{"formula": "Ga4Ti2Lu", "sg": "I4/mmm, No. 139", "case": "+2.4% uniaxial strain along [001]", "xc": "r2SCAN", "unit cell dimension a [Å]": 6.608, "c-axis lattice parameter [Å]": 5.572, "calculated density [g cm⁻³]": 7.502, "average nearest-neighbour interatomic distance [Å]": 2.679, "shortest Ga–X distance (X in the first shell) [Å]": 2.595, "longest center-to-vertex distance in the Ga coordination polyhedron [Å]": 2.961, "measured": "unstrained Ga4Ti2Lu (YbMo2Al4 type, I4/mmm): a = 6.662, c = 5.484 Å"}
{"formula": "SnSi3", "sg": "R3m, No. 160", "case": "+1.6% biaxial strain in the (0001) plane", "xc": "r2SCAN", "unit cell dimension a [Å]": 4.108, "c-axis lattice parameter [Å]": 19.78, "calculated density [g cm⁻³]": 3.497, "average nearest-neighbour interatomic distance [Å]": 2.429, "shortest Si–X distance (X in the first shell) [Å]": 2.346, "longest center-to-vertex distance in the Si coordination polyhedron [Å]": 2.606}
{"formula": "Zn3Pd2Ti", "sg": "P4mm, No. 99", "xc": "r2SCAN", "unit cell dimension a [Å]": 3.183, "c-axis lattice parameter [Å]": 8.597, "calculated density [g cm⁻³]": 8.711, "average nearest-neighbour interatomic distance [Å]": 2.650}
{"formula": "InGaAl2P4", "sg": "P-4m2", "xc": "r2SCAN", "unit cell dimension a [Å]": 3.937, "c-axis lattice parameter [Å]": 11.16, "calculated density [g cm⁻³]": 3.479, "average nearest-neighbour interatomic distance [Å]": 2.393}
{"formula": "LiNa3Cs2F6", "sg": "C2, No. 5", "xc": "r2SCAN", "unit cell dimension a [Å]": 5.948, "b-axis lattice constant [Å]": 11.08, "c-axis lattice parameter [Å]": 5.950, "calculated density [g cm⁻³]": 3.876, "average nearest-neighbour interatomic distance [Å]": 2.244, "β (conventional cell) [degrees]": 95.23}
{"formula": "ZrSeHI", "sg": "Cm, No. 8", "xc": "HSE06+D3", "unit cell dimension a [Å]": 3.664, "c-axis lattice parameter [Å]": 21.35, "calculated density [g cm⁻³]": 5.985, "average nearest-neighbour interatomic distance [Å]": 2.457, "average distance from Zr to its 3 nearest neighbors [Å]": 2.119}
{"formula": "Al7Ag", "sg": "Cmmm, No. 65", "xc": "r2SCAN", "unit cell dimension a [Å]": 5.665, "b-axis lattice constant [Å]": 8.041, "c-axis lattice parameter [Å]": 5.665, "calculated density [g cm⁻³]": 3.819, "average nearest-neighbour interatomic distance [Å]": 2.818}
{"formula": "SbTe5", "sg": "P2/m, No. 10", "xc": "r2SCAN", "unit cell dimension a [Å]": 5.845, "b-axis lattice constant [Å]": 4.279, "c-axis lattice parameter [Å]": 8.040, "calculated density [g cm⁻³]": 6.293, "average nearest-neighbour interatomic distance [Å]": 2.978, "β (conventional cell) [degrees]": 94.54}
{"formula": "bismuth arsenate", "sg": "I41/a, No. 88", "xc": "HSE06", "unit cell dimension a [Å]": 5.092, "c-axis lattice parameter [Å]": 11.69, "calculated density [g cm⁻³]": 7.628, "average nearest-neighbour interatomic distance [Å]": 1.816, "measured": "a = 5.09, c = 11.71 Å (H0_4 type), density 7.64 g/cm³ (tetrarooseveltite, scheelite type, from X-ray cell)"}
{"formula": "ZnHgBe2Te4", "sg": "P3m1, No. 156", "xc": "HSE06", "unit cell dimension a [Å]": 4.208, "c-axis lattice parameter [Å]": 14.10, "calculated density [g cm⁻³]": 6.101, "average nearest-neighbour interatomic distance [Å]": 2.541}
{"formula": "fluorine", "sg": "R-3m, No. 166", "case": "at 2 GPa", "xc": "HSE06+D3", "remark": "doubtful: two programs disagree under rVV10", "unit cell dimension a [Å]": 2.955, "c-axis lattice parameter [Å]": 10.44, "calculated density [g cm⁻³]": 2.398, "average nearest-neighbour interatomic distance [Å]": 1.388, "shortest F–X distance (X in the first shell) [Å]": 1.388, "longest center-to-vertex distance in the F coordination polyhedron [Å]": 1.388, "measured": "F2 (solid) at ambient pressure: density 1.9 g/cm³"}
{"formula": "WRh3", "sg": "P63/mmc", "xc": "r2SCAN", "unit cell dimension a [Å]": 5.465, "c-axis lattice parameter [Å]": 4.342, "calculated density [g cm⁻³]": 14.57, "average nearest-neighbour interatomic distance [Å]": 2.682, "average distance from W to its 12 nearest neighbors [Å]": 2.707, "measured": "a = 5.453, c = 4.35 Å (ε', D019 Ni3Sn-type)"}
{"formula": "ZnHgCdS3", "sg": "Pmm2, No. 25", "xc": "r2SCAN", "unit cell dimension a [Å]": 4.022, "b-axis lattice constant [Å]": 12.15, "c-axis lattice parameter [Å]": 5.759, "calculated density [g cm⁻³]": 5.600, "average nearest-neighbour interatomic distance [Å]": 2.408}
{"formula": "Ni4YGe", "sg": "Cmmm, No. 65", "xc": "r2SCAN", "unit cell dimension a [Å]": 5.005, "b-axis lattice constant [Å]": 8.290, "c-axis lattice parameter [Å]": 3.969, "calculated density [g cm⁻³]": 7.994, "average nearest-neighbour interatomic distance [Å]": 2.475}
{"formula": "MgSiO3", "sg": "R3c", "case": "at 6 GPa", "xc": "r2SCAN", "unit cell dimension a [Å]": 4.793, "c-axis lattice parameter [Å]": 12.31, "calculated density [g cm⁻³]": 4.085, "average nearest-neighbour interatomic distance [Å]": 1.793, "shortest Si–X distance (X in the first shell) [Å]": 1.747, "longest center-to-vertex distance in the Si coordination polyhedron [Å]": 1.840, "measured": "MgSiO3 (pyroxene) at ambient pressure: density 3.21 g/cm³ (298 K, magnesium end-member)"}
{"formula": "Rb4HCl2Br", "sg": "P2/m", "xc": "HSE06", "unit cell dimension a [Å]": 8.132, "b-axis lattice constant [Å]": 4.700, "c-axis lattice parameter [Å]": 8.150, "calculated density [g cm⁻³]": 2.790, "average nearest-neighbour interatomic distance [Å]": 3.285, "β (conventional cell) [degrees]": 109.4}
{"formula": "Sn2GeSi5", "sg": "P3m1, No. 156", "xc": "r2SCAN", "unit cell dimension a [Å]": 4.051, "c-axis lattice parameter [Å]": 13.44, "calculated density [g cm⁻³]": 3.916, "average nearest-neighbour interatomic distance [Å]": 2.454, "shortest Ge–X distance (X in the first shell) [Å]": 2.413, "longest center-to-vertex distance in the Ge coordination polyhedron [Å]": 2.464}
{"formula": "La6N4SeS", "sg": "C2/m, No. 12", "xc": "r2SCAN", "unit cell dimension a [Å]": 20.89, "b-axis lattice constant [Å]": 3.843, "c-axis lattice parameter [Å]": 6.664, "calculated density [g cm⁻³]": 6.552, "average nearest-neighbour interatomic distance [Å]": 2.668, "β (conventional cell) [degrees]": 108.6}
{"formula": "Zn2Ag4Si2Se3S5", "sg": "P1, No. 1", "case": "+1.5% uniaxial strain along [100]", "xc": "r2SCAN", "unit cell dimension a [Å]": 6.600, "b-axis lattice constant [Å]": 6.706, "c-axis lattice parameter [Å]": 8.018, "calculated density [g cm⁻³]": 4.753, "average nearest-neighbour interatomic distance [Å]": 2.293, "shortest Ag–X distance (X in the first shell) [Å]": 2.520}
{"formula": "PdSe2Br2Cl4", "sg": "P-1, No. 2", "case": "at 6 GPa", "xc": "r2SCAN+D3(BJ)", "remark": "doubtful: the cells may differ in a second way, such as a distortion that only some of them made, so their differences needn't come from the stated change", "unit cell dimension a [Å]": 3.747, "b-axis lattice constant [Å]": 7.064, "c-axis lattice parameter [Å]": 8.065, "average nearest-neighbour interatomic distance [Å]": 2.240, "shortest Cl–X distance (X in the first shell) [Å]": 2.145, "longest center-to-vertex distance in the Cl coordination polyhedron [Å]": 2.308}
{"formula": "InHfSc2C", "sg": "P4/mmm, No. 123", "case": "+1.5% uniaxial strain along [110]", "xc": "r2SCAN", "unit cell dimension a [Å]": 4.550, "c-axis lattice parameter [Å]": 4.503, "calculated density [g cm⁻³]": 7.042, "average nearest-neighbour interatomic distance [Å]": 2.448, "shortest In–X distance (X in the first shell) [Å]": 3.188, "longest center-to-vertex distance in the In coordination polyhedron [Å]": 3.246}
{"formula": "Ir4Ga3Al", "sg": "P4/mmm", "xc": "PBEsol", "unit cell dimension a [Å]": 2.977, "c-axis lattice parameter [Å]": 12.34, "calculated density [g cm⁻³]": 15.26, "average nearest-neighbour interatomic distance [Å]": 2.601}
{"formula": "Al2S2ClBr", "sg": "Cm, No. 8", "case": "-1.2% biaxial strain in the (010) plane", "xc": "HSE06+D3", "unit cell dimension a [Å]": 13.96, "b-axis lattice constant [Å]": 3.679, "c-axis lattice parameter [Å]": 6.656, "calculated density [g cm⁻³]": 2.481, "average nearest-neighbour interatomic distance [Å]": 2.206, "shortest Br–X distance (X in the first shell) [Å]": 2.242}
{"formula": "A-lanthanum oxide", "xc": "r2SCAN", "unit cell dimension a [Å]": 3.931, "c-axis lattice parameter [Å]": 6.120, "calculated density [g cm⁻³]": 6.606, "average nearest-neighbour interatomic distance [Å]": 2.435, "d_min(La–any atom) [Å]": 2.363, "measured": "a = 3.945, c = 6.151 Å (hexagonal), density 6.51 g/cm³ (hexagonal, X-ray)"}
{"formula": "O1-nickel dioxide", "case": "+1.6% uniaxial strain along [1-100]", "xc": "HSE06+D3", "unit cell dimension a [Å]": 2.791, "calculated density [g cm⁻³]": 4.938, "average nearest-neighbour interatomic distance [Å]": 1.848, "shortest Ni–X distance (X in the first shell) [Å]": 1.848, "longest center-to-vertex distance in the Ni coordination polyhedron [Å]": 1.858, "strain averaged over the two transverse directions [%]": -0.449}
{"formula": "yttrium platinum antimonide", "sg": "F-43m, No. 216", "xc": "PBEsol", "unit cell dimension a [Å]": 6.529, "calculated density [g cm⁻³]": 9.685, "average nearest-neighbour interatomic distance [Å]": 2.827, "measured": "a = 6.532 Å (powder)"}
{"formula": "AuCuLa10", "sg": "I4/mmm, No. 139", "xc": "r2SCAN", "unit cell dimension a [Å]": 5.320, "c-axis lattice parameter [Å]": 27.90, "calculated density [g cm⁻³]": 6.938, "average nearest-neighbour interatomic distance [Å]": 3.444}
{"formula": "B3 magnesium sulfide", "xc": "r2SCAN", "unit cell dimension a [Å]": 5.662, "calculated density [g cm⁻³]": 2.062, "average nearest-neighbour interatomic distance [Å]": 2.452, "average distance from Mg to its 4 nearest neighbors [Å]": 2.452, "measured": "a = 5.62 Å (zincblende); MgS (Fm-3m): density 2.66 g/cm³ (calculated from X-ray cell)"}
{"formula": "CaGeTe2", "sg": "R-3m", "case": "at 3 GPa", "xc": "r2SCAN", "unit cell dimension a [Å]": 4.279, "c-axis lattice parameter [Å]": 21.35, "calculated density [g cm⁻³]": 5.413, "average nearest-neighbour interatomic distance [Å]": 3.012, "shortest Ca–X distance (X in the first shell) [Å]": 3.114, "longest center-to-vertex distance in the Ca coordination polyhedron [Å]": 3.114}
{"formula": "CuRuZr4", "sg": "Cmmm, No. 65", "case": "-1% biaxial strain in the (100) plane", "xc": "r2SCAN", "unit cell dimension a [Å]": 4.674, "b-axis lattice constant [Å]": 10.65, "c-axis lattice parameter [Å]": 4.576, "calculated density [g cm⁻³]": 7.717, "average nearest-neighbour interatomic distance [Å]": 2.806, "shortest Zr–X distance (X in the first shell) [Å]": 2.801}
{"formula": "AlY3C", "sg": "Pm-3m, No. 221", "xc": "PBEsol", "unit cell dimension a [Å]": 4.838, "calculated density [g cm⁻³]": 4.483, "average nearest-neighbour interatomic distance [Å]": 2.619, "measured": "a = 4.89 Å (perovskite)"}
{"formula": "Ni2PdVGe2", "sg": "P4mm, No. 99", "xc": "r2SCAN", "unit cell dimension a [Å]": 3.588, "c-axis lattice parameter [Å]": 6.199, "calculated density [g cm⁻³]": 8.741, "average nearest-neighbour interatomic distance [Å]": 2.414, "shortest Ni–X distance (X in the first shell) [Å]": 2.373, "longest center-to-vertex distance in the Ni coordination polyhedron [Å]": 2.838}